{"compound": "Pd2PtS6", "space_group": "P2_1/c", "method": "r2SCAN+rVV10", "ρ [g/cm³]": 5.75, "energy above the convex hull of competing phases [meV/atom]": 24, "cohesive energy of the solid [eV atom⁻¹]": 4.07}
{"compound": "alpha-O4Sr2V", "space_group": "I4/mmm", "method": "r2SCAN+U", "calculated Eg (direct) [eV]": 1.01, "measured": "O4Sr2V (I4/mmm): band gap 0.2 eV (film, optical conductivity)"}
{"compound": "Ga2Se4Sr", "space_group": "I422", "method": "r2SCAN", "ε∞ (r2SCAN)": 5.89}
{"compound": "Ba3Ga2GeO8", "space_group": "P2_1/m", "system": "no spin", "method": "r2SCAN+U", "mean atomic volume [Å3/atom]": 14.3}